GGA-PBEsol gives copper (Cu) (Fm-3m) (+3% uniaxial strain along [111]) a near-Fermi-level density of states (DOS, window half-width ≈ 0.2 eV) of 0.300 states/eV per atom, a mean magnitude of the group velocity on the Fermi surface of 10.83 10⁵ m/s, an orientationally averaged unscreened plasma frequency of 9.002 eV, an intraband plasma energy for polarisation parallel to the basal plane of 9.019 eV, a c-axis Drude plasma frequency of 8.969 eV and an orientationally averaged ρλ figure of merit of 6.607 10⁻¹⁶ Ω m². In the lab, unstrained Cu (Fm-3m) shows a plasma energy of 8.8 eV (Drude fit to optical data), a plasma energy of 9.3 eV (bulk, Drude parameter) and a plasma energy of 9 eV (approximate, Drude plasma energy).
r²SCAN gives alpha-NbPd3 (+1.2% shear strain between [001] and [110]) a near-Fermi-level density of states (DOS, window half-width ≈ 0.2 eV) of 0.451 states/eV per atom, a mean magnitude of the group velocity on the Fermi surface of 4.763 10⁵ m/s, an E_strained − E_unstrained of 0.776 meV per atom and a tangential stress of 1.359 GPa.
GGA-PBEsol gives the tantalum hafnium carbide Ta3HfC4 (I4/mmm) (on the lattice of Ta3NbC4) a near-Fermi-level density of states (DOS, window half-width ≈ 0.2 eV) of 0.278 states/eV per atom.
vdW-DF2 gives A15 Nb3Sb (-3.6% uniaxial strain along [001], other dimensions held) (remark: doubtful) a near-Fermi-level density of states (DOS, window half-width ≈ 0.2 eV) of 0.462 states/eV per atom.
GGA-PBE predicts that fcc iridium (Fm-3m) (at 8 GPa) has a near-Fermi-level density of states (DOS, window half-width ≈ 0.2 eV) of 0.936 states/eV per atom and a mean magnitude of the group velocity on the Fermi surface of 7.778 10⁵ m/s.
GGA-PBEsol predicts that gamma-molybdenum monocarbide (P-6m2) (at 2.5 GPa) has a near-Fermi-level density of states (DOS, window half-width ≈ 0.2 eV) of 0.206 states/eV per atom, a mean magnitude of the group velocity on the Fermi surface of 5.775 10⁵ m/s, a shear modulus (VRH average) of 261.4 GPa, a Young's modulus (Voigt–Reuss–Hill average) of 639.0 GPa, a C11 of 667.6 GPa and a C12 of 234.0 GPa.
GGA-PBEsol gives the Ag-Al compound AgAl (P63/mmc) a near-Fermi-level density of states (DOS, window half-width ≈ 0.2 eV) of 0.335 states/eV per atom, a mean magnitude of the group velocity on the Fermi surface of 8.229 10⁵ m/s, a shear modulus (VRH average) of 30.90 GPa, a Young's modulus (Voigt–Reuss–Hill average) of 84.38 GPa, a C11 of 135.2 GPa and a C12 of 95.41 GPa.
GGA-PBE predicts that the lanthanum carbide La2C (R-3m) has a near-Fermi-level density of states (DOS, window half-width ≈ 0.2 eV) of 0.743 states/eV per atom and a mean magnitude of the group velocity on the Fermi surface of 3.790 10⁵ m/s.
vdW-DF-cx predicts that the Ta-Ti-W compound TaTiW2 (P4/mmm) has a near-Fermi-level density of states (DOS, window half-width ≈ 0.2 eV) of 1.202 states/eV per atom and a mean magnitude of the group velocity on the Fermi surface of 4.887 10⁵ m/s.
GGA-PBEsol gives rock salt titanium nitride (Fm-3m) (at 5 GPa) a near-Fermi-level density of states (DOS, window half-width ≈ 0.2 eV) of 0.394 states/eV per atom, a mean magnitude of the group velocity on the Fermi surface of 7.443 10⁵ m/s, a shear modulus (VRH average) of 213.8 GPa, a Young's modulus (Voigt–Reuss–Hill average) of 525.5 GPa, a C11 of 700.3 GPa and a C12 of 134.6 GPa. Measurements on TiN (Fm-3m) at ambient pressure find a shear modulus of 173 GPa (Brillouin scattering) and a Young's modulus of 345 GPa. Measurements on TiN (cubic, Fm-3m) at ambient pressure find a C11 of 625 GPa and a C12 of 171 GPa.
r²SCAN predicts that nickel monosilicide (NiSi) (Pnma) (on the lattice of PtSi) has a near-Fermi-level density of states (DOS, window half-width ≈ 0.2 eV) of 0.311 states/eV per atom.
AM05 predicts that the Ni-Cu-Sn compound Ni3Cu3Sn2 (P-6m2) has a near-Fermi-level density of states (DOS, window half-width ≈ 0.2 eV) of 0.538 states/eV per atom.
GGA-PBEsol gives the W-Ru-Al compound W2RuAl5 (P4/mmm) a near-Fermi-level density of states (DOS, window half-width ≈ 0.2 eV) of 0.558 states/eV per atom, a shear modulus (VRH average) of 76.51 GPa, a Young's modulus (Voigt–Reuss–Hill average) of 200.6 GPa, a C11 of 239.9 GPa, a C12 of 178.1 GPa and a C13 of 119.1 GPa.
WC gives the Ti-Ta-Cu compound TiTaCu2 (Fm-3m) a near-Fermi-level density of states (DOS, window half-width ≈ 0.2 eV) of 1.145 states/eV per atom and a mean magnitude of the group velocity on the Fermi surface of 2.082 10⁵ m/s.
GGA-PBEsol gives the Co-Cu-Al compound CoCuAl3 (P3m1) a near-Fermi-level density of states (DOS, window half-width ≈ 0.2 eV) of 0.275 states/eV per atom, a shear modulus (VRH average) of 88.02 GPa, a Young's modulus (Voigt–Reuss–Hill average) of 216.6 GPa, a C11 of 245.4 GPa, a C12 of 84.00 GPa and a C13 of 63.69 GPa.
RPBE predicts that the Ta-Rh-W compound TaRhW2 (P4/mmm) has a near-Fermi-level density of states (DOS, window half-width ≈ 0.2 eV) of 1.030 states/eV per atom and a mean magnitude of the group velocity on the Fermi surface of 3.856 10⁵ m/s.
r²SCAN predicts that α-tin (-1.6% uniaxial strain along [110]) has a near-Fermi-level density of states (DOS, window half-width ≈ 0.2 eV) of 0.030 states/eV per atom, an E_strained − E_unstrained of 1.916 meV per atom and a uniaxial normal stress (compression negative) of -1.057 GPa.
LDA gives PdIn (Pm-3m) a near-Fermi-level density of states (DOS, window half-width ≈ 0.2 eV) of 0.362 states/eV per atom and a mean magnitude of the group velocity on the Fermi surface of 9.688 10⁵ m/s.
GGA-PBEsol gives the Mo-Cu-Al compound MoCu2Al (F-43m) a near-Fermi-level density of states (DOS, window half-width ≈ 0.2 eV) of 0.967 states/eV per atom, a mean magnitude of the group velocity on the Fermi surface of 2.373 10⁵ m/s, a spin polarization around the Fermi energy of 12.85 %, a maximum spin magnetic moment on a single atom of 0.695 μ_B, a shear modulus (VRH average) of 37.48 GPa and a Young's modulus (Voigt–Reuss–Hill average) of 104.3 GPa.
r²SCAN gives rock salt niobium carbide (+1.5% uniaxial strain along [001]) a near-Fermi-level density of states (DOS, window half-width ≈ 0.2 eV) of 0.358 states/eV per atom, a mean magnitude of the group velocity on the Fermi surface of 8.346 10⁵ m/s, an orientationally averaged unscreened plasma frequency of 7.599 eV, an intraband plasma energy for polarisation parallel to the basal plane of 7.644 eV, a c-axis Drude plasma frequency of 7.509 eV and an orientationally averaged ρλ figure of merit of 7.209 10⁻¹⁶ Ω m².
GGA-PBEsol predicts that the hafnium titanium silicide HfTiSi (R3m) has a near-Fermi-level density of states (DOS, window half-width ≈ 0.2 eV) of 0.433 states/eV per atom and a mean magnitude of the group velocity on the Fermi surface of 2.495 10⁵ m/s.
GGA-PBEsol predicts that cubic rhenium trioxide (Pm-3m) (at 5 GPa) (remark: doubtful) has a near-Fermi-level density of states (DOS, window half-width ≈ 0.2 eV) of 0.212 states/eV per atom.
PW91 predicts that WC-type molybdenum phosphide (+1.6% uniaxial strain along [0001], other dimensions held) has a near-Fermi-level density of states (DOS, window half-width ≈ 0.2 eV) of 0.407 states/eV per atom, a mean magnitude of the group velocity on the Fermi surface of 5.981 10⁵ m/s, an E_strained − E_unstrained of 5.488 meV per atom and a uniaxial normal stress (compression negative) of 7.054 GPa.
SCAN predicts that fluorite-type titanium hydride (at 4.5 GPa) has a near-Fermi-level density of states (DOS, window half-width ≈ 0.2 eV) of 0.527 states/eV per atom and a mean magnitude of the group velocity on the Fermi surface of 2.031 10⁵ m/s.
GGA-PBE gives the Ti-Pd compound TiPd2 (I4/mmm) a near-Fermi-level density of states (DOS, window half-width ≈ 0.2 eV) of 0.715 states/eV per atom, a mean magnitude of the group velocity on the Fermi surface of 3.165 10⁵ m/s, an orientationally averaged unscreened plasma frequency of 4.329 eV, an intraband plasma energy for polarisation parallel to the basal plane of 4.783 eV, a c-axis Drude plasma frequency of 3.235 eV and an orientationally averaged ρλ figure of merit of 11.35 10⁻¹⁶ Ω m².
GGA-PBEsol gives WGeC2 (P-4m2) a near-Fermi-level density of states (DOS, window half-width ≈ 0.2 eV) of 0.485 states/eV per atom, a mean magnitude of the group velocity on the Fermi surface of 5.499 10⁵ m/s, a shear modulus (VRH average) of 74.82 GPa, a Young's modulus (Voigt–Reuss–Hill average) of 198.0 GPa, a C11 of 292.9 GPa and a C12 of 98.10 GPa.
GGA-PBEsol gives the Ru-Al compound Ru3Al (Immm) a near-Fermi-level density of states (DOS, window half-width ≈ 0.2 eV) of 0.908 states/eV per atom, a mean magnitude of the group velocity on the Fermi surface of 3.244 10⁵ m/s, a shear modulus (VRH average) of 128.2 GPa, a Young's modulus (Voigt–Reuss–Hill average) of 332.4 GPa, an orientationally averaged unscreened plasma frequency of 5.177 eV and an orientationally averaged ρλ figure of merit of 7.597 10⁻¹⁶ Ω m².
GGA-PBE predicts that scandium dihydride (ScH2) (Fm-3m) (on the lattice of TiH2) has a near-Fermi-level density of states (DOS, window half-width ≈ 0.2 eV) of 0.195 states/eV per atom and a mean magnitude of the group velocity on the Fermi surface of 6.371 10⁵ m/s.
LDA gives the tantalum hafnium carbide TaHf2C3 (P-3m1) a near-Fermi-level density of states (DOS, window half-width ≈ 0.2 eV) of 0.238 states/eV per atom.
r²SCAN predicts that antiperovskite La3InN (Pm-3m) has a near-Fermi-level density of states (DOS, window half-width ≈ 0.2 eV) of 0.430 states/eV per atom, a shear modulus (VRH average) of 45.26 GPa, a Young's modulus (Voigt–Reuss–Hill average) of 111.5 GPa, a C11 of 133.6 GPa, a C12 of 37.41 GPa and a C44 of 43.47 GPa.
LDA gives hcp Hf (P63/mmc) (at 4.5 GPa) a near-Fermi-level density of states (DOS, window half-width ≈ 0.2 eV) of 0.795 states/eV per atom and a mean magnitude of the group velocity on the Fermi surface of 3.402 10⁵ m/s.
revPBE predicts that VH2 (Fm-3m) (on the lattice of NbH2) has a near-Fermi-level density of states (DOS, window half-width ≈ 0.2 eV) of 0.666 states/eV per atom, a mean magnitude of the group velocity on the Fermi surface of 2.604 10⁵ m/s and a maximum spin magnetic moment on a single atom of 0.000 μ_B.